DFT results

TiCrS₄ in P2/m was studied in HSEsol, where its magnetic moment equals 0.38 Bohr magnetons per atom.

LaNi₄Pt in Cmmm was studied in GGA-PBEsol, where its magnetic moment equals 0.20 Bohr magnetons per atom.

Eu₂STe (110) in P4/mmm (thickness t = 6.2 Å) was studied in GGA-PBE, where its magnetic moment equals 3.50 Bohr magnetons per atom.

CoPdNi (112̄0) in P3m1 (thickness t = 3.9 Å) was studied in RPBE, where its magnetic moment equals 1.03 Bohr magnetons per atom.

Within LDA+U, H₂NiO₂ in P3̄m1 is found to have a magnetic moment of 0.40 Bohr magnetons per atom.

Within revPBE, a slab cut parallel to the (110) plane of iron rhodium (thickness ≈ 10 Å, Mn substituted for the outermost Fe) is found to have a magnetic moment of 2.18 Bohr magnetons per atom.

Within WC, Cu₂MnSn (001) in Cmcm (thickness t = 8.6 Å) is found to have a magnetic moment of 0.93 Bohr magnetons per atom.

A sheet of Mn2P2SeS5 was studied in GGA-PBEsol (remark: not the ground state; doubtful), where its magnetic moment equals 0.97 Bohr magnetons per atom.

Within GGA-PBE, a (110) film of NiPd (about 8 Å thick ({100} on the underlying cubic axes), with Cu for the outermost Ni) is found to have a magnetic moment of 0.31 Bohr magnetons per atom.

A sheet of VSe2 in P-3m1 (4 layers) was studied in r²SCAN, where its magnetic moment equals 0.34 Bohr magnetons per atom.

Within GGA-PBEsol, IrCo₂Ag (110) in Pmmm (thickness t = 4.3 Å) is found to have a magnetic moment of 1.17 Bohr magnetons per atom.

MnCoNi₂ (110) in Pmmm (thickness t = 4.1 Å) was studied in GGA-PBE (remark: doubtful), where its magnetic moment equals 1.70 Bohr magnetons per atom.

FeNi in Pm3̄m was studied in WC, where its magnetic moment equals 1.76 Bohr magnetons per atom. In experiments on Fe0.5Ni0.5 (alloy, Fm-3m), the saturation moment per atom is 1.65 μB (magnetisation).

Within r²SCAN, lacunar spinel Mo₄GaS₈ (001) in F4̄3m (thickness t = 14.7 Å) is found to have a magnetic moment of 0.07 Bohr magnetons per atom.

MgMn₆Sn₅Ge in P6mm was studied in r2SCAN+rVV10, where its magnetic moment equals 1.54 Bohr magnetons per atom.

Suzuki phase Na₆MnCl₈ was studied in PBE+rVV10L+U, where its magnetic moment equals 0.33 Bohr magnetons per atom.

Within r²SCAN, NiPt (112̄0) in P6̄m2 (thickness t = 5.4 Å) is found to have a magnetic moment of 0.63 Bohr magnetons per atom.

Within AM05, a slab cut parallel to the (112̄0) plane of PtCu (~10 Å slab cut parallel to {110} of the cubic parent structure, with Ni occupying the outermost Cu sites) is found to have a magnetic moment of 0.14 Bohr magnetons per atom.

Within GGA-PBE, Bi₂LaFeO₆ in R3 is found to have a magnetic moment of 0.50 Bohr magnetons per atom.

Fe₂CoNi (100) in I4̄m2 (thickness t = 3.5 Å) was studied in GGA-PBEsol, where its magnetic moment equals 2.09 Bohr magnetons per atom.

Within GGA-PBE, TiFeO₃ in R32 is found to have a magnetic moment of 0.80 Bohr magnetons per atom.

Within AM05, chromium orthoniobate (100) in I4̄m2 (thickness t = 5.8 Å) is found to have a magnetic moment of 0.46 Bohr magnetons per atom.

Within GGA-PBE, Ga3FeO6 in R3 is found to have a magnetic moment of 0.50 Bohr magnetons per atom.

Heusler VMn₂Al (110) (thickness t = 8.1 Å) was studied in GGA-PBEsol (remark: doubtful), where its magnetic moment equals 0.70 Bohr magnetons per atom.